DFT results

## C15 CaAl2 (Fd-3m)
r2SCAN meta-GGA results
G-modulus: 45.4 GPa
tensile modulus: 109 GPa
Poisson coefficient: 0.20
D_calc: 2.46 g/cc
inverse volume compressibility: 60.8 GPa
A^U: 0.01
observed: Young's modulus = 85.5 GPa (nanoindentation), density = 2.405 g/cm³ (X-ray density), bulk modulus = 47 GPa

## TiCoCu (Cmcm)
r2SCAN meta-GGA results
reflectivity (450 nm): 58 %
reflectivity (550 nm): 61 %
reflectivity (633 nm): 59 %
reflectivity (650 nm): 59 %

## Ba₂SrPbSe₄ (P2/m)
r²SCAN+rVV10 results
electron effective mass m*: 0.47 m₀

## V₃Ir₄Al₈ (Pm-3m)
r2SCAN meta-GGA results
V/N: 14.5 A^3/atom

## BePuF5 (C2/c)
r2SCAN meta-GGA results
distance to the convex hull: 117 meV/atom
cohesion energy: 5.41 eV per atom
D_calc: 4.91 g/cc
ΔEf with SOC: -3.761 eV per atom

## Sr₂ZnAl (R3m)
r²SCAN+rVV10 results
G-modulus: 12.2 GPa
tensile modulus: 30.8 GPa
Poisson coefficient: 0.26
D_calc: 3.16 g/cc
inverse volume compressibility: 20.1 GPa
A^U: 2.3

## Ti₂MoPt (Fm-3m)
r2SCAN meta-GGA results
single-crystal elastic constant C11: 385 GPa
single-crystal elastic constant C12: 119 GPa
single-crystal elastic constant C44: 77.1 GPa

## Sc₆RuGa₂ (P-62m)
r2SCAN meta-GGA results
hyperbolic bandwidth: 0.00 eV
mean imaginary dielectric constant ε₂ due to interband transitions at wavelengths of 800 to 2500 nm: 42

## Rb₃LiZn₂F₉ (P-3m1)
HSE06 hybrid DFT results
maximum absolute local magnetic moment on Zn (atomic-sphere integration): 0.13 μB
maximum absolute local magnetic moment on F (atomic-sphere integration): 0.10 μB

## Ti₂Ga₅ (P4/mbm)
r2SCAN meta-GGA results
G-modulus: 71.8 GPa
tensile modulus: 175 GPa
Poisson coefficient: 0.22
D_calc: 6.41 g/cc
inverse volume compressibility: 104 GPa
A^U: 0.16

## MnI2·2H2O (C2/m)
r²SCAN+U+rVV10 results
distance to the convex hull: 0.0 meV/atom
D_calc: 3.66 g/cc
ΔEf with SOC: -1.007 eV per atom
observed: MnI2(H2O)2 (phase not stated): formation enthalpy = -201.4 kcal/mol, or -0.9704 eV/atom (298 K)

## Li₂PbTiO₄ (Pmn2₁)
r²SCAN shifted to the HSE06 gap results
direct absorption onset at α = 1 μm⁻¹: 4.64 eV
computed absorption onset energy minus bandgap: 0.16 eV
direct absorption onset at α = 10 μm⁻¹: 4.70 eV
direct absorption coefficient at 589 nm: 0.00 per μm
ideal solar cell efficiency for a 0.5 μm thick absorber with direct absorption only: 0.0 %

## Cr3MnRh4 (I4/mmm)
r2SCAN meta-GGA results
logarithmic derivative of the magnetic moment with respect to volume: 0.94
inverse volume compressibility: 181 GPa

## Sc2Ru3Al (Cmmm)
r2SCAN meta-GGA results
single-crystal elastic constant C44: 67.2 GPa
single-crystal elastic constant C55: 66.6 GPa
single-crystal elastic constant C66: 82.6 GPa

## type-I clathrate silicon
r2SCAN meta-GGA results
average QTAIM charge of Si: 0.00 e

## Zr₂AlGe (P2₁/m)
r2SCAN meta-GGA results
single-crystal elastic constant C11: 258 GPa
single-crystal elastic constant C12: 60.4 GPa
single-crystal elastic constant C13: 75.0 GPa
single-crystal elastic constant C22: 221 GPa
single-crystal elastic constant C23: 95.0 GPa
single-crystal elastic constant C33: 183 GPa

## Li8CrS6 (P63cm)
r²SCAN shifted to the HSE06 gap results
computed absorption onset energy minus bandgap: 0.01 eV
direct absorption onset at α = 10 μm⁻¹: 2.55 eV
direct absorption coefficient at 589 nm: 0.00 per μm
ideal solar cell efficiency for a 0.5 μm thick absorber with direct absorption only: 15.1 %

## AgGaSn (P4/nmm)
r2SCAN meta-GGA results
plasma frequency ωp: 7.95 eV
root-mean-square Fermi velocity: 11.9 ×10⁵ m/s
interconnect figure of merit ρλ: 9.74 ×10⁻¹⁶ Ω m²
minimum unscreened plasma frequency: 5.95 eV
maximum plasma frequency: 8.78 eV
ρλ product along the best axis: 8.19 ×10⁻¹⁶ Ω m²

## H2SeO3 (P212121)
r²SCAN+rVV10 results
electron m* (∥ c): 0.96 m₀
electron effective mass along a: 2.1 m₀
electron effective mass along b: 2.4 m₀

## Fr₂AuO₂ (I4/mmm)
r²SCAN+rVV10 results
V/N: 28.1 A^3/atom

## erbium dialuminide (Fd-3m)
r2SCAN meta-GGA results
reflectivity (450 nm): 60 %
reflectivity (550 nm): 66 %
reflectivity (633 nm): 62 %
reflectivity (650 nm): 61 %

## PbSn2GeTe4 (P2/m)
r²SCAN with spin–orbit coupling results
r²SCAN energy gap with spin-orbit interaction: 0.07 eV

## L12 Ni₃Cu
r2SCAN meta-GGA results
V/N: 10.7 A^3/atom

## Ba2Ca2BiSbSe (I4mm)
r²SCAN+rVV10 results
ΔHf: -1.49 eV per atom

## TlBaPuCl₆ (Cc)
r²SCAN+U results
ΔHf: -2.29 eV per atom

## Fe₂CoPt₈ (C2/m)
r2SCAN meta-GGA results
abs(m_spin) on Fe (SOC): 3.42 μB
abs(m_spin) on Co (SOC): 2.24 μB
abs(m_spin) on Pt (SOC): 0.32 μB
net spin moment with SOC: 11.22 μB per formula unit

## Cs6Br5Cl (C2/m)
r²SCAN+rVV10 results
ΔHf: -2.06 eV per atom

## Ir₅GaAl₄ (P4/mmm)
r2SCAN meta-GGA results
3p orbital population per Al atom (occupied states): 2.1
mean energy of the filled aluminum 3p states measured from the Fermi level: -5.83 eV

## Sr₄Ca₃MnO₈ (R-3m)
r²SCAN+U results
in-plane (ab) electron effective mass: 0.65 m₀
electron m* (∥ c): 0.68 m₀

## LaZn₄Ge₃ (P4/mmm)
r2SCAN meta-GGA results
real part of the relative permittivity at 633 nm: -2.9
optical dielectric constant (imaginary part, 633 nm): 23

## SrAg₂SnBr₆ (R-3)
r²SCAN+rVV10 results
distance to the convex hull: 53 meV/atom
cohesion energy: 3.16 eV per atom
D_calc: 4.79 g/cc
ΔEf with SOC: -1.091 eV per atom

## KRuRhAs₂ (I-4m2)
r2SCAN meta-GGA results
3p orbital population per K atom (occupied states): 6.0
mean energy of the filled potassium 3p states measured from the Fermi level: -14.85 eV
4d orbital population per Ru atom (occupied states): 7.4
mean energy of the filled ruthenium 4d states measured from the Fermi level: -2.42 eV
4d orbital population per Rh atom (occupied states): 8.4
mean energy of the filled rhodium 4d states measured from the Fermi level: -2.90 eV